Computed values

When CaF2 (Fm-3m, #225) is calculated with rSCAN (remark: doubtful), the lowest optical phonon at the zone centre (negative if imaginary) is 275.7 cm⁻¹. We ran r²SCAN on Ta2Nb4C3 (Cm, #8) and found that its density is 10.13 g/cm³, its mean distance to the nearest neighbour is 2.192 Å, its lattice constant a is 11.31 Å, its lattice constant b is 3.127 Å, its lattice constant c is 7.348 Å and its β of the conventional cell is 104.0 °. We ran r²SCAN on L11 CoPt and found that its net magnetic moment is 1.10 μB/atom. Experimentally, CoPt (CuAu type, P4/mmm) has a saturation moment per atom of 1 μB (0 K, ordered state). We ran PBE0@PBE on In2GaN3 (P3m1, #156) (sheared by +4.5% between the [1-100] and [0001] axes) and found that its calculated band gap is 1.67 eV. We ran RPBE on AuGaTe2 (P3m1) (+2% biaxial strain in the (0001) plane) (remark: doubtful) and found that its mean Fermi velocity is 3.487 10⁵ m/s. We ran PBE on AgCu11Al4 (P-4m2, #115) ((001) biaxial strain, ε = +0.5%) and found that its density of states within about 0.4 eV of the Fermi level is 0.306 states/eV per atom and its mean in-plane stress, positive in tension is 0.750 GPa. We ran PBE0@PBE on Cd2SnMgO4 (Pmm2) (+1.6% biaxial strain in the (001) plane, other dimensions held) and found that its calculated smallest direct gap is 3.187 eV. When Nb3Sn (Pm-3m, #221) is calculated with rSCAN (remark: doubtful), the mean Fermi velocity is 3.035 10⁵ m/s. When CaHBO3 (P21/c) (+2% biaxial strain in the (001) plane) is calculated with PBE, the volume is 11.1 Å³/atom. Experiment gives unstrained CaHBO3 (P21/c) a volume of 10.61 Å³/atom (diffraction). When Ga3AlO6 (R3, #146) is calculated with r²SCAN, the mean electron effective mass is 0.30 m_e. When cubic perovskite KPbBr3 is calculated with revPBE+D3(BJ), the bulk modulus is 21 GPa. We ran LDA+SOC on a free-standing 2D crystal of TiSSe (-2.4% in-plane uniaxial strain perpendicular to the shortest lattice vector) and found that its work function is 5.72 eV. When SrBaZr2O6 (P4/mmm, #123) (+0.75% uniaxial strain parallel to [100]) is calculated with PBEsol, the volume is 14.4 Å³/atom. When GaGe (F-43m, #216) is calculated with PBE, the density of states within about 0.2 eV of the Fermi level is 0.617 states/eV per atom and the mean Fermi velocity is 7.219 10⁵ m/s. When ZrSiO4 (P21, #4) is calculated with PBEsol, the hole mass (harmonic mean over directions) is 1.688 m_e. When ZrTa2 (I4/mmm, #139) (-3% uniaxial strain parallel to [001]) is calculated with PBEsol (remark: without LO-TO splitting), the highest zone-center phonon frequency is 187 cm-1.